Computed values

When Ca3ZnAl3Cd2 (P-62m) is calculated with GGA-PBEsol (remark: without LO-TO splitting), the top zone-centre optical mode is 255 1/cm.
We ran HSE on Mo4CoNb (Cmm2) (on the lattice of NbWMo4) and found that its calculated energy band gap is 0.00 eV.
When BaSr3Co2Pd2N2 (Fmmm) is calculated with r²SCAN, the average distance between Ba and its 2 nearest neighbours is 2.828 Å.
When Cu2Ti3 (I4/mmm) is calculated with GGA-PBEsol, the formation energy from the elements is -0.09 eV per atom.
When GaZn3Sc4 (R-3m) is calculated with GGA-PBEsol, the density of electronic states g(E) within roughly 0.2 eV on either side of the Fermi level is 0.838 states/eV per atom, the isotropic shear modulus μ (Hill approximation) is 50.23 GPa, the Hill Young's modulus EH is 125.9 GPa, the elastic constant C11 is 171.8 GPa, the elastic constant C12 is 50.39 GPa and the elastic constant C13 is 33.22 GPa.
We ran MS-PBEl on SnGdN (P4/nmm) (remark: doubtful: it includes the strain energy of another functional's geometry) and found that its formation energy from the elements is -0.69 eV per atom.
When zircon-type gadolinium vanadate is calculated with SevenNet-l3i5 (machine-learned potential), the atomic volume is 14.3 Å³/atom. In experiments on GdVO4 (I41/amd), the volume is 13.86 Å³/atom (293 K, diffraction).
When Sn8Cu2AuIn (I4/mmm) is calculated with r²SCAN (remark: without LO-TO splitting), the top zone-centre optical mode is 151 1/cm.
We ran rVV10 on Hf2SnS2Se4 (P3m1) (+1% uniaxial strain along [11-20]) and found that its wavenumber of the lowest-lying optical phonon at the Brillouin zone centre (negative if imaginary) is 17.43 1/cm.
We ran DFT-LDA on CdSe (cadmium selenide) (P3_121) (remark: doubtful) and found that its atomic volume is 21.9 Å³/atom. In experiments on CdSe (P63mc), the volume is 28.05 Å³/atom (diffraction).
When Ga4BaGe3 (P4/mmm) is calculated with PET-OMat-S (machine-learned potential) (remark: without LO-TO splitting), the top zone-centre optical mode is 200 1/cm.
When Al2La2O2Se3S (Pmc2_1) (on the lattice of La2Ga2O2Se3S) is calculated with HISS, the calculated direct gap Eg,dir is 2.935 eV.
When GaRhSr (P4/nmm) (-1.5% biaxial strain in the (001) plane) is calculated with r²SCAN+SOC, the atomic volume is 23.6 Å³/atom.
We ran mBJ on Ca3GeS4 (Pmm2) and found that its calculated direct gap Eg,dir is 1.476 eV.
We ran PET-OMat-S+D3(BJ) (machine-learned potential) on Sb4Te4I3Cl (Cm) and found that its atomic volume is 34.5 Å³/atom.
We ran LAK on TiSiC2 (P6_3mc) and found that its electron effective mass is 0.43 m_e.